Y₂AsS (space group R-3m); r2SCAN; lowest principal value of ρe-ph at room temperature from the r2SCAN functional: 16.41 μΩ-cm; ratio of the largest to the smallest principal resistivity calculated with r2SCAN: 1.15; phonon-limited resistivity at 77 K from the Ziman formula (r2SCAN): 2.54 μΩ-cm; r2SCAN phonon-limited TCR at room temperature: 0.37 % per K; Drude mean free time of electrons at room temperature from the r2SCAN functional: 10.9 fs; plasma energy ħω_p (r2SCAN): 5.00 eV
NaBaIrH₆ (space group F-43m); r2SCAN, of the electrons alone, at long wavelengths; real part of the refractive index: 1.864; refractive index anisotropy (Δn): 0.000
La₃Ru (space group I-42m); r2SCAN; density: 7.21 g cm⁻³; cohesive energy Ec: 4.68 eV atom⁻¹; D(EF): 1.015 per eV per atom
HfSiO₄ (space group I4₁/amd); r2SCAN+rVV10; cell volume per atom: 11 Å³ per atom; vs observed: volume 10.73 Å³/atom (diffraction)
Cs₄BaI₆ (space group C2/m); HSE06; theoretical Eg (direct): 5.07 eV
YSbTe₄ (space group P4mm); r2SCAN+D4; density: 6.58 g cm⁻³; formation energy with respect to competing phases: 57 meV per atom; D(EF): 0.34 per eV per atom
GeS₂ (space group Pmc2₁), gap: HSE06; the Bethe-Salpeter equation (on r2SCAN's bands, from HSE06's gap); first bright exciton energy (based on the HSE06 gap): 2.39 eV
CsAu₂Cd₂ (space group I4/mmm); r2SCAN+rVV10; cell volume per atom: 27 Å³ per atom